## Au1 Hf3 N1 (Pm-3m, No. 221), +2% biaxial strain in the (110) plane, other dimensions held
DFT-r2SCAN results
average DOS within approximately ±0.2 eV of the Fermi level: 0.508 states/eV per atom
strain energy per atom: 16.83 meV atom⁻¹
average in-plane stress (tensile positive): 7.665 GPa

## Co2 Re1 Ru3 (Amm2, No. 38)
DFT-PBEsol results
average DOS within approximately ±0.2 eV of the Fermi level: 0.985 states/eV per atom

## Ge1 Ni2 V1 (I4/mmm, No. 139)
DFT (LDA) results
magnetic moment: 0.2 μ_B/atom

## O2 Pu2 S1 (P-3m1, No. 164), +0.8% uniaxial strain along [0001]
MACE-MPA-0 (machine-learned potential) results
mean atomic volume: 17 Å³/atom
measured: unstrained O2 Pu2 S1 (P-3m1): volume 18.13 Å³/atom (diffraction)

## Ca1 Cl6 Rb1 Sb1 (P312, No. 149)
PET-MAD-S 1.6 (machine-learned potential) results
E_form: -1.9 eV atom⁻¹

## Ag2 Cd1 Ge1 Se2 Te2 (P1, No. 1)
PET-MAD-S 1.6 (machine-learned potential) results
remark: without LO-TO splitting
highest optical phonon frequency at Γ: 244 cm^-1

## Ge3 Mg2 S6 Zn1 (P2/m, No. 10)
PET-OMAD-S (machine-learned potential) results
compression modulus: 76 GPa

## Pt3Au8 (C2/m)
MS-PBEl results
remark: doubtful: it includes the strain energy of another functional's geometry
E_form: 0.1 eV atom⁻¹